Simulation summary

GGA-PBEsol run on BaCaNI (Pmm2), at a pressure of 1 GPa finished: volume = 31 Å3/atom
GGA-PBE run on IrNi2Si6 (P-3m1) finished: volume = 14 Å3/atom
r²SCAN run on wurtzite SiGe finished: volume = 21 Å3/atom
PBE+D3(BJ) run on Na3BiSe3 (P2_13), at a pressure of 2 GPa finished: hole eff. mass (directional harmonic avg.) = 1.194 m0
GGA-PBE run on Pb2ZrSnO6 (R3m), under biaxial strain of -1.6% in the (0001) plane finished: hole eff. mass (directional harmonic avg.) = 0.813 m0
MACE-MPA-0+D3(BJ) (machine-learned potential) run on HgZnS2 (P6_3mc), +2.4% uniaxial strain parallel to [11-20] finished: lowest optical-branch frequency at the BZ center (negative for an imaginary mode) = 26.57 cm-1
GGA-PBE run on Zr2WPtSi4 (Pm) finished: density of electronic states g(E) within roughly 0.2 eV on either side of the Fermi level = 0.398 states/eV per atom
MACE-MPA-0+D3(BJ) (machine-learned potential) run on ZrSSe (P3m1) finished: G_Hill = 22.56 GPa, polycrystalline Young's modulus (Hill) = 55.78 GPa, single-crystal elastic constant C11 = 126.8 GPa, single-crystal elastic constant C12 = 22.85 GPa, single-crystal elastic constant C13 = 8.14 GPa, single-crystal elastic constant C33 = 39.20 GPa
PET-OMat-S (machine-learned potential) run on TaWC2 (P4/mmm) finished: G_Hill = 166.6 GPa, polycrystalline Young's modulus (Hill) = 429.6 GPa, single-crystal elastic constant C11 = 548.0 GPa, single-crystal elastic constant C12 = 289.7 GPa, single-crystal elastic constant C13 = 173.0 GPa, single-crystal elastic constant C33 = 692.3 GPa
PET-MAD-S 1.6 (machine-learned potential) run on TaNbO5 (Pmn2_1), +2% uniaxial strain parallel to [001] finished: E(ε) − E(0) = 3.661 meV per atom, σ (uniaxial, tension positive) = 4.157 GPa
GGA-PBE run on InGaPAs (R3m), under biaxial strain of +0.75% in the (0001) plane finished: volume = 25 Å3/atom
GGA-PBEsol run on SnHfSSe3, sheet finished: lowest optical-branch frequency at the BZ center (negative for an imaginary mode) = 40.75 cm-1
HSE06@PBE run on Li2NbBiO6 (R3) finished: theoretical minimum vertical band gap = 2.870 eV
GGA-PBEsol run on Ru2Ni (P4/nmm), under biaxial strain of +1% in the (100) plane finished: density of electronic states g(E) within roughly 0.2 eV on either side of the Fermi level = 1.278 states/eV per atom, E(ε) − E(0) = 4.380 meV per atom, mean biaxial stress (tension positive) = 5.699 GPa
LDA run on MgSnZn2O4 (Cm) finished: CBM effective mass = 0.22 m0
GGA-PBE run on Bi2RuTiO6 (P4/mmm) finished: density of electronic states g(E) within roughly 0.2 eV on either side of the Fermi level = 0.464 states/eV per atom, spin polarization near the Fermi level = -11.55 %, maximum atom-resolved spin moment = 0.249 μB
SevenNet-0 (machine-learned potential) run on Ni4B3 (C2/c) finished: volume = 8 Å3/atom; vs measured: volume = 8.52 Å³/atom (diffraction)
SCAN run on YGaAl6N8 (C2/m) finished: volume = 9 Å3/atom
WC run on Ti6AlSiC4 (P-6m2) finished: volume = 12 Å3/atom
PET-OMat-S (machine-learned potential) run on calcite-type GaBO3 finished: volume = 9 Å3/atom; vs measured: volume = 8.53 Å³/atom (100 K, diffraction)
LDA run on NbP (Fm-3m) finished: density of electronic states g(E) within roughly 0.2 eV on either side of the Fermi level = 0.702 states/eV per atom, mean Fermi speed = 6.928 10⁵ m/s
GGA-PBEsol run on AgAsF4 (Cmmm) finished: CBM effective mass = 0.87 m0
AM05 run on Ca3Pb (Pm-3m), +0.8% uniaxial strain along [001] (remark: doubtful) finished: density of electronic states g(E) within roughly 0.2 eV on either side of the Fermi level = 0.295 states/eV per atom
PBE+U run on Sr4VNbO8 (Cmmm) finished: enthalpy of formation = -3.1 eV per atom
GGA-PBE run on Sc5In2N7 (R-3m), under biaxial strain of +1.5% in the (0001) plane finished: CBM effective mass = 0.52 m0
WC run on Li2SbNbO6 (R-3), -0.75% uniaxial strain parallel to [0001] finished: theoretical minimum vertical band gap = 3.328 eV
MACE-MPA-0 (machine-learned potential) run on SnZn3Zr4O12 (Im-3) finished: longitudinal sound velocity v_l (polycrystalline) = 6.696 km s⁻¹, polycrystalline transverse sound velocity = 3.344 km s⁻¹, elastic Debye temperature θ_D = 480.6 K
GGA-PBEsol run on IrCu5 (R-3m), at a pressure of 1.5 GPa finished: ΔV/V = -0.911 %
r²SCAN run on In2GaAl2P5 (R3m), +3.6% uniaxial strain parallel to [1-100] finished: mean strain normal to the load axis = -0.861 %
MACE-MPA-0 (machine-learned potential) run on ScGa2AlO6 (R3) finished: bulk modulus = 185 GPa
r²SCAN run on MgCdS2 (P3m1) finished: volume = 24 Å3/atom
GGA-PBE run on ZrCoP (F-43m) finished: CBM effective mass = 2.54 m0